Simulation summary

Tc₂Os₃C (space group P3̄m1) by r2SCAN meta-GGA → calculated band gap 0.0 eV
TlYO₃ (space group Ibca) by G0W0@r2SCAN (with r2SCAN's spin-orbit coupling added) → calculated direct bandgap E_g,dir (G0W0 with SOC) 2.20 eV, calculated difference between the direct and fundamental band gaps (G0W0+SOC) 0.00 eV
ordered Mg₀.₅Cd₀.₅Te₂ (space group R3̄) by r2SCAN+rVV10 → volume 30 Å³/atom
Li2CaTiO4 (space group I-42m) by r2SCAN meta-GGA → volume 11 Å³/atom
MoTe₂ (space group P6₃/mmc) by G0W0@r2SCAN → G₀W₀ onset energy for fast impact ionization by hot electrons 3.2 eV, calculated G0W0 quasiparticle gap used in the ionisation rate calculation 0.80 eV, onset energy of fast impact ionization for holes (G0W0) 3.1 eV, G0W0 electron lifetime at 15 eV above the CBM 0.54 fs; vs measured: band gap = 0.86 eV (2H, 300 K, near-infrared transmission in diamond anvil cell)
Li₃Ta₃W₂Fe₅Ge₅ (space group C2) by r2SCAN+rVV10 → incompressibility 205 GPa
Mo₃CH₂ (space group Immm) by r2SCAN meta-GGA → incompressibility 282 GPa
Mg₂CoH₄ (space group Fd3̄m) by r2SCAN meta-GGA → ΔH_f 0.1 eV per atom
Mg2AlO2(BO3) (space group Pbam) by r2SCAN meta-GGA → G 102 GPa, Young's modulus of elasticity 259 GPa
KBiTi2O6 (space group I4mm) by HSE06 hybrid DFT → calculated band gap 4.1 eV; vs measured: K0.5Bi0.5TiO3 (alloy, P4mm): optical gap = 3.01 eV (ceramic, direct, UV-visible)
SrCa₃Al₂Si₆ (space group P3̄m1) by r2SCAN meta-GGA → net spin moment 0.0 μB/atom
Al(NH3)Br3 (space group R3m), element: N, hole: whole by r2SCAN meta-GGA → E(first peak) − E(first inflection) 0.6 eV